{"compound": "orthorhombic SnHfO4", "space_group": "Cmmm", "system": "neutral Va(Sn), cell size N_atoms = 24", "method": "DFT-HSE06", "theoretical widest gap near the Fermi level [eV]": 2.137, "theoretical gap between filled and empty levels [eV]": 0.294, "net spin moment of the cell [μB]": 4, "largest spin moment on one atom [μB]": 0.709}
{"compound": "InGa2N3", "space_group": "P3m1", "method": "HSE03", "theoretical widest gap near the Fermi level [eV]": 1.310, "theoretical gap between filled and empty levels [eV]": 1.310}
{"compound": "MgZn4Te5", "space_group": "Cm", "method": "DFT-PBEsol", "theoretical widest gap near the Fermi level [eV]": 1.265, "theoretical gap between filled and empty levels [eV]": 1.265}
{"compound": "orthorhombic CaMgAsI", "space_group": "Pmm2", "system": "Ge(As), substitution level 1/8", "method": "DFT (LDA)", "theoretical widest gap near the Fermi level [eV]": 0.328, "theoretical gap between filled and empty levels [eV]": 0.328}
{"compound": "monoclinic GeSi6", "space_group": "Cm", "method": "RPBE", "remark": "doubtful: the k-points may have missed a band edge, or a crossing of bands", "theoretical widest gap near the Fermi level [eV]": 0.641, "theoretical gap between filled and empty levels [eV]": 0.641}
{"compound": "HfGeO4", "space_group": "Cmmm", "system": "neutral Ge vacancy, 48-atom cell", "method": "DFT-PBE", "remark": "doubtful: the moment doesn't fit the electron count, so bands are partly filled on this k-mesh", "theoretical widest gap near the Fermi level [eV]": 1.590, "theoretical gap between filled and empty levels [eV]": 0.000}
{"compound": "rhombohedral ordered Si0.5Ge0.5", "space_group": "R3m", "system": "+0.5% biaxial strain in the (0001) plane ({111} of the parent cubic lattice)", "method": "HSE06@PBE", "theoretical widest gap near the Fermi level [eV]": 0.987, "theoretical gap between filled and empty levels [eV]": 0.987, "lab value": "Si0.5Ge0.5 (alloy, amorphous): optical gap 1.45 eV (film, hydrogenated a-Si,Ge:H, about 50 at.% Ge, glow discharge, Tauc plot)"}
{"compound": "hexagonal ordered GaTe0.5Se0.5", "space_group": "P63mc", "method": "HSE06@PBE", "theoretical widest gap near the Fermi level [eV]": 1.097, "theoretical gap between filled and empty levels [eV]": 1.097, "lab value": "GaTe0.5Se0.5 (alloy, monoclinic, C2/m): band gap 1.8 eV (nanostructure, photoluminescence)"}